First-principles data

optPBE-vdW gives triclinic Cu₂AgO₄ (P1̄) (P-1 order with 67% unlike pairs) an electronic DOS in a window of about ±0.4 eV centered on the Fermi energy of 0.450 states/eV per atom.

r2SCAN meta-GGA predicts that monoclinic Sn₅Al₂Ti₄Ge (Cm) has an electronic DOS in a window of about ±0.4 eV centered on the Fermi energy of 0.426 states/eV per atom.

optB86b-vdW gives rhombohedral Zn₃HgS₂Te₂ (R3m) a computed band-gap energy of 0.0 eV.

DFT (PBEsol) predicts that tetragonal InCuTe₂ (I4̄2d) (-2% biaxial strain in the (001) plane) has a volume per atom of 29 Å3/atom. As measured, unstrained InCuTe2 (I-42d) has a volume of 29.33 Å³/atom (diffraction).

BEEF-vdW gives scheelite LuNbO4 (I41/a) a computed band-gap energy of 3.8 eV.

MACE-MPA-0 (machine-learned potential) gives hexagonal RhSrO₃ (P6₃/mmc) an elastic stiffness constant C11 of 152.9 GPa, an elastic stiffness constant C12 of 64.56 GPa, an elastic stiffness constant C13 of 53.06 GPa, an elastic stiffness constant C33 of 144.9 GPa and an elastic stiffness constant C44 of -15.20 GPa.

DFT (PBEsol) predicts that trigonal TiTa₂Si₃C₆ (P3m1) (+3% biaxial strain in the (11-20) plane) has a computed band-gap energy of 0.0 eV.

r²SCAN+rVV10 gives monoclinic C₁₀H₂₄N₂NiO₆ (C2) (at 2 GPa) a max. atomic spin moment ms of 1.679 Bohr magnetons.

r2SCAN meta-GGA predicts that cubic PdRb₂H₆ (Fm3̄m) (-1% biaxial strain in the (001) plane) has a computed band-gap energy of 3.8 eV.

PET-OMat-S (machine-learned potential) gives tetragonal ordered Al₀.₅Ga₀.₅Te (P4/nmm) (-1.5% biaxial strain in the (001) plane) a volume per atom of 25 Å3/atom.

DFT (PBEsol) gives HfAu4Zn (F-43m) a bulk modulus of 157 GPa.

HISS gives GeTi2C2Sn (I-4m2) (on the lattice of GeSi2C2Sn) a computed band-gap energy of 0.0 eV.

HSE06 hybrid DFT gives LaCoGe (P4/nmm) (spins alternating (110) planes) (remark: doubtful: it includes the strain energy of another functional's geometry) a total energy with respect to the ferromagnetically initialised solution of -30.53 meV per Co atom.

r2SCAN meta-GGA predicts that Ag4Co (Ibam) has a volume per atom of 17 Å3/atom.

r²SCAN+D3(BJ) gives triclinic C₈H₆N₂O₂Se₄ (P1̄) a harmonic average of the effective mass of holes over crystal directions of 0.513 m_0.

DFT (PBEsol) gives hexagonal AlSnIr₂Zr₂ (P6̄m2) (on the lattice of Zr2Ir2GaAl) (remark: doubtful: it relaxed to a cell whose proportions differ from the given one's by over 8%) an electronic DOS in a window of about ±0.2 eV centered on the Fermi energy of 0.629 states/eV per atom.